{"formula": "B2 thallous chloride", "experiment": "zone-centre TO phonon = 63 cm⁻¹ (infrared reflectivity oscillator fit)", "xc": "AM05", "remark": "without LO-TO splitting", "highest zone-center phonon [cm-1]": 28}
{"formula": "KYbW", "sg": "C2/c", "xc": "BLYP", "remark": "without LO-TO splitting", "highest zone-center phonon [cm-1]": 887}
{"formula": "monoclinic CuO", "sg": "C2/c", "experiment": "highest zone-centre phonon = 625 cm⁻¹ (monoclinic (tenorite), powder, 300 K, Raman spectroscopy)", "xc": "RPBE", "remark": "without LO-TO splitting", "highest zone-center phonon [cm-1]": 499}
{"formula": "rock-salt manganese monoxide", "sg": "Fm-3m", "experiment": "highest zone-centre phonon = 267.8 cm⁻¹ (rock salt, paramagnetic, single crystal, 300 K, inelastic neutron scattering)", "xc": "DFT-PBE", "remark": "without LO-TO splitting", "highest zone-center phonon [cm-1]": 257}
{"formula": "corundum-type Mg4Ta2O9", "experiment": "highest zone-centre phonon = 823 cm⁻¹ (powder, 84 K, Raman scattering)", "xc": "DFT-HSE06", "remark": "without LO-TO splitting", "highest zone-center phonon [cm-1]": 830}
{"formula": "Ta4AlC3 MAX phase", "experiment": "highest zone-centre phonon = 685 cm⁻¹ (α, highest Raman-active mode, E1g, Raman spectroscopy)", "xc": "DFT-PBEsol", "remark": "without LO-TO splitting", "highest zone-center phonon [cm-1]": 692}
{"formula": "chalcopyrite-type ZGP", "experiment": "highest zone-centre phonon = 399 cm⁻¹ (optical phonon spectroscopy)", "xc": "r2SCAN-L", "remark": "without LO-TO splitting", "highest zone-center phonon [cm-1]": 386}
{"formula": "3C-carborundum", "sg": "F-43m", "experiment": "highest zone-centre phonon = 797.5 cm⁻¹ (3C (zinc blende), 292 K, FTIR reflectance)", "xc": "OFR2", "remark": "without LO-TO splitting", "highest zone-center phonon [cm-1]": 785}